DFT results

| compound | symmetry | system | theory | remark | result | lab value |
|---|---|---|---|---|---|---|
| V2CrRu9 | P4/mmm | - | MACE-MPA-0 (machine-learned potential) | without LO-TO splitting | top zone-centre optical mode 193 1/cm | - |
| Pb₂SrTe₃ | P3̄m1, #164 | - | OFR2 | - | CBM effective mass 0.20 m₀ | - |
| Pt₃Co₄ | I4/mmm, #139 | - | MACE-MPA-0 (machine-learned potential) | doubtful: the cell is unstable against strain in DFT | bulk modulus B0 240 GPa | - |
| Y₂Ge₂Te₇ | C2/m, #12 | - | PET-OMAD-S (machine-learned potential) | - | lowest zone-center optical phonon frequency (negative if imaginary) -69.53 1/cm | - |
| AlCuNi | Imma, #74 | - | MACE-MPA-0 (machine-learned potential) | - | E_f -0.1 eV atom⁻¹ | - |
| Y3FeIn5 | P-62m | - | DFT-HSE06 | not the ground state | density of states N(E) averaged over approximately EF ± 0.2 eV 0.335 states/eV per atom; spin polarization ratio near the Fermi energy 6.32 %; maximum local spin moment 3.260 μ_B | - |
| UNa₂F₈ | I4/mmm, #139 | - | HSEsol | - | computed band gap 4.8 eV | - |
| TiMo₂N | P6₃/mmc, #194 | - | vdW-DF-cx | - | density of states N(E) averaged over approximately EF ± 0.2 eV 0.674 states/eV per atom | - |
| LuSi₂ | I4₁/amd, #141 | - | DFT-r2SCAN | - | density of states N(E) averaged over approximately EF ± 0.2 eV 0.318 states/eV per atom | - |
| Mn₂Sr₂OSe₂F₂ | I4/mmm, #139 | non-spin-polarized | DFT-r2SCAN | - | V/N 16 Å³ per atom | - |
| AgCuSc₂O₄ | P6̄m2, #187 | - | B3PW91 | - | computed band gap 3.5 eV | - |
| Ti7CoCu8 | Pmm2 | +3% uniaxial strain along [001] | DFT-r2SCAN | - | density of states N(E) averaged over approximately EF ± 0.4 eV 0.612 states/eV per atom; total energy per atom referenced to zero strain 3.230 meV atom⁻¹; σ (uniaxial, tension positive) 2.605 GPa | - |
| BiAuO₂ | P6₃/mmc, #194 | - | optB88-vdW | - | V/N 19 Å³ per atom | - |
| PbCoRuO₆ | P312, #149 | - | DFT-PBEsol | - | net magnetization 0.1 μ_B/atom | - |
| ScTe | P6₃/mmc, #194 | ε_biax = +0.75% in the (101̄0) plane | MACE-MPA-0 (machine-learned potential) | - | V/N 26 Å³ per atom | unstrained ScTe (P63/mmc): volume 24.71 Å³/atom (293 K, diffraction) |
| Ti5Ni4Al | P4/mmm | - | r²SCAN-L | - | density of states N(E) averaged over approximately EF ± 0.2 eV 1.188 states/eV per atom | - |
| CsSbTe₂ | R3m, #160 | - | DFT-HSE06 | - | CBM effective mass 0.16 m₀ | - |
| alpha-cristobalite SiO₂ | P4₁2₁2, #92 | - | DFT-PBEsol | - | lowest zone-center optical phonon frequency (negative if imaginary) 37.02 1/cm | - |
| Li2PtH6 | Fm-3m | +2% uniaxial strain along [110], other dimensions held | vdW-DF-C09 | - | total energy per atom referenced to zero strain 0.645 meV atom⁻¹; σ (uniaxial, tension positive) 1.313 GPa | - |
| Ti₂ZrPb₃O₉ | Cmmm, #65 | under an applied pressure of 6 GPa | DFT-r2SCAN | - | direction-averaged hole mass mh (harmonic mean) 0.479 m₀ | - |
| SnZnCu₂S₄ | I4̄, #82 | -3.6% [110] uniaxial strain, lateral dimensions fixed | DFT-HSE06 | - | computed band gap 1.5 eV | - |
| Cr₂Nb₂TaN₅ | Imm2, #44 | - | DFT-PBEsol | - | E_f -0.9 eV atom⁻¹ | - |
| MgGeO₃ ilmenite | - | - | PET-OMAD-S (machine-learned potential) | - | V/N 10 Å³ per atom | volume 9.67 Å³/atom (diffraction) |
| NiCs₂F₄ | I4/mmm, #139 | - | DFT-r2SCAN | - | E_f -2.7 eV atom⁻¹ | - |
| PtTiNb2S8 | P3m1 | - | optB88-vdW | - | density of states N(E) averaged over approximately EF ± 0.4 eV 0.378 states/eV per atom | - |
| Be₃Cd₅Se₆Te₂ | R3m, #160 | - | DFT-PBEsol | - | V/N 25 Å³ per atom | - |
| α-Al₂SrO₄ | - | -1.5% equibiaxial strain in (010), other strain components zero | TM | - | strong-absorption onset (α = 10 μm⁻¹) 5.754 eV; reflectivity at 589 nm 7.470 %; refractive index n (λ = 589 nm) 1.752; extinction coefficient at 589 nm 0.000; refractive index n (λ = 193 nm) 2.150; extinction coefficient at 193 nm 0.256 | unstrained Al2SrO4 (P21): refractive index 1.663 (at 589 nm, greatest principal value) |
| BiLa₄S₇ | P4̄m2, #115 | - | DFT (LDA) | - | V/N 23 Å³ per atom | - |
| BaAs₂Nb₂O₉ | I4/mmm, #139 | - | DD-RSH-CAM | - | computed Eg^dir 2.858 eV; median ħω of optical transitions 7.752 eV | - |
| AlTlCs₂Cl₆ | P4/mmm, #123 | - | DFT-r2SCAN | - | E_f -1.7 eV atom⁻¹ | - |
| Mg₂Cd₃Se₅ | Imm2, #44 | - | mBEEF | doubtful: it includes the strain energy of another functional's geometry | E_f -1.0 eV atom⁻¹ | - |
| Pb2YSbO6 | Fm-3m | on the lattice of Ba2YSbO6 | DFT-HSE06 | doubtful: the k-mesh, or the interpolation on it, may be too coarse | strong-absorption onset (α = 10 μm⁻¹) 4.464 eV | - |